Benchmark for KCeSe4 (P4/nbm)

Band gap: calculated: hybrid DFT (HSE06) 1.56 eV; PBEsol+SOC 0.00 eV; DFT (PBEsol) 0.00 eV; EV93 0.00 eV; DFT (r2SCAN) 0.21 eV; r2SCAN+rVV10 0.69 eV | measured: 1.59 eV; 1.54 eV (UV-vis reflectance)